* Hf$_{2}$BN (Cmcm): the Boltzmann equation for a metal (on r²SCAN's electron-phonon coupling, with PBEsol's spin-orbit correction) electron mean free path λ at 300 K (r2SCAN, with any SOC correction) 7.8 nm, phonon-limited electrical resistivity at 300 K (r2SCAN, including any spin-orbit correction) 26.39 micro-ohm cm, electrical resistivity of a square nanowire 8 nm wide at 300 K (r2SCAN, with any SOC correction) 35.4 micro-ohm cm, electron transport relaxation time τ$_{tr}$ at 300 K (Drude model, r2SCAN, incl. any SOC correction) 10.7 fs, ρ$_{max}$/ρ$_{min}$ over directions (r2SCAN, SOC-corrected where applicable) 1.48, minimum over directions of the phonon-limited resistivity ρ at 300 K (r2SCAN, with SOC correction if any) 20.73 micro-ohm cm
* SrY$_{2}$F$_{8}$ (C2/m): r²SCAN calculated E$_{g}$ 7.90 eV
* HgIn6Te4 (P-1): Boltzmann equation in r²SCAN+rVV10 r2SCAN Boltzmann-equation mean phonon linewidth relative to frequency at 300 K 17.34 %
* ZrTi2Ni (Cmcm), (131) surface, no spin: r²SCAN surface energy per unit area 2.23 J m-2
* CaBiTaO$_{5}$ (P2$_{1}$): r²SCANh formation energy -2.66 eV/atom
* CdAlSbTe (R3m): an independent-particle absorption spectrum (r²SCAN, shifted to HSE06's gap) calculated absorption onset offset E$_{onset}$ − E$_{g}$ 0.09 eV, birefringence value (Δn) at λ = 589 nm 0.042, refractive index at 589 nm 3.40
* AgIn3Sb2Te2 (P-4m2): Boltzmann equation in r²SCAN+rVV10 (remark: without scattering by electrons) κ$_{L}$ anisotropy (max/min) at 300 K from the r²SCAN phonon BTE 1.58, smallest eigenvalue of the κ$_{L}$ tensor at 300 K (r2SCAN-BTE) 1.90 W/m-K, isotropic average of the lattice thermal conductivity tensor at 300 K (Boltzmann transport, r2SCAN meta-GGA) 2.64 W/m-K
* Sc$_{3}$ZrN$_{4}$ (Cmmm): anisotropic Eliashberg theory in r²SCAN anisotropic Eliashberg Tc with the r2SCAN functional (incl. SOC correction, if any) 0.2 K
* Ba$_{5}$Y$_{8}$Mn$_{4}$O$_{21}$ (I4/m): HSE06, on the structure from r²SCAN+U ion-clamped dielectric constant from the HSE06 hybrid functional 4.04
* ScInS$_{3}$ (R3m): HSE06 calculated E$_{g}$ 2.47 eV
* Gd$_{5}$C$_{2}$Cl$_{9}$ (P2$_{1}$/c): r²SCAN bulk modulus 17 GPa
* Sr3As4 (Fdd2): strained cells' stresses (r²SCAN) longitudinal modulus M passed to AMSET 74 GPa
* W$_{2}$C (I4/mcm): r²SCAN volume 11.9 Å3/atom
* paramelaconite (Cu$_{4}$O$_{3}$): r²SCAN+U calculated E$_{g}$ 1.23 eV; vs experimental value: Cu4O3 (I41/amd): band gap = 1.5 eV (film, optical absorption)
* beta-AgVO$_{3}$ (Cm): HSE06, of the electrons alone, at long wavelengths birefringence δ 0.163, refractive index n 2.062
* Ca$_{4}$GdBi$_{3}$ (P$\bar{3}$1m): r²SCAN total magnetic moment per atom 0.03 Bohr magnetons per atom
* (010) wurtzite-derived Zn$_{2}$PN$_{3}$ surface: r²SCAN surface energy per unit area 1.59 J m-2
* delta-Ni$_{2}$Al$_{3}$ (P$\bar{3}$m1): r²SCAN formation energy -0.64 eV/atom; vs experimental value: formation enthalpy = -282.4 kJ/mol (hexagonal, 298 K)
* Ca$_{6}$TiO$_{8}$ (Fm$\bar{3}$m): HSE06, on the structure from r²SCAN+rVV10, of the electrons alone, at long wavelengths Δn (HSE06) 0.000, refractive index from the HSE06 hybrid functional 1.832
* fluorite-type RaF$_{2}$: r²SCAN volume 21.8 Å3/atom; vs experimental value: volume = 21.52 Å³/atom (diffraction)
* NiAs-type NiTe (P6$_{3}$/mmc): r²SCAN volume 18.5 Å3/atom; vs experimental value: volume = 18.15 Å³/atom (diffraction)
* SrNiSn$_{2}$ (Cmcm): r²SCAN+rVV10 width of the photon-energy range with indefinite permittivity 0.00 eV, C* 3, CIE L* 71, a* (+ red, − green) 3, b* value 0.0, lowest of the three principal plasma energies 3.89 eV
* La2SnSe (I41/amd): r²SCAN thermal-conductivity-weighted median phonon mean free path at 300 K from r2SCAN BTE calculations 44.5 nm, fractional four-phonon contribution to the inverse lifetime of heat-carrying phonons at 300 K from Boltzmann transport theory at the r2SCAN level 15.1 %
* Rb$_{2}$Sn$_{2}$O$_{3}$ (R$\bar{3}$m): r²SCAN volume 23.3 Å3/atom; vs experimental value: volume = 23.07 Å³/atom (diffraction)
* Cu$_{2}$ZnGeTe$_{2}$S$_{2}$ (P2$_{1}$2$_{1}$2): r²SCAN+rVV10 total magnetic moment per atom 0.00 Bohr magnetons per atom
* (012) CaMnO$_{3}$ surface (Pnma): r²SCAN surface energy per unit area 1.58 J m-2
* (100) MgRhP surface (P2$_{1}$3): r²SCAN (remark: perhaps lowered by a distortion) surface energy per unit area 0.85 J m-2
* Y3NiZn3Ge2 (P-62m): anisotropic Eliashberg theory in PBEsol T$_{c}$ (aniso. Eliashberg) 0.0 K
* NaAg$_{4}$Ga$_{2}$ (I4/mmm): r²SCAN calculated density 7.75 g cm⁻³, E$_{hull}$ (compound itself excluded from the hull) 57 meV per atom, cohesive energy of the solid 2.64 eV/atom, electronic DOS g(E$_{F}$) 0.28 per eV per atom
* Hf$_{5}$B$_{6}$ (Cmmm): r²SCAN resistivity ρ at 300 K 19.9 micro-ohm cm
* Cs$_{3}$Bi$_{7}$Se$_{12}$ (Cm): strained cells' stresses (r²SCAN) longitudinal modulus M passed to AMSET 49 GPa
* NdBiO$_{2}$Cl$_{2}$ (P4/nmm): r²SCAN (remark: 4f moments left out) total magnetic moment per atom 0.00 Bohr magnetons per atom